Calculated properties

As measured, Ga0.25Al0.75N (alloy, wurtzite, P63mc) has a band gap of 5.25 eV (film, 300 K, deep-UV photoluminescence). HSE06 predicts that ordered Ga$_{0.25}$Al$_{0.75}$N in No. 160 (+1% (0001) biaxial strain) has a calculated band gap of 4.2 eV.
HSE06 predicts that VCo$_{3}$Al$_{2}$ in No. 123 (+2.4% [001] uniaxial strain) has a calculated band gap of 0.0 eV.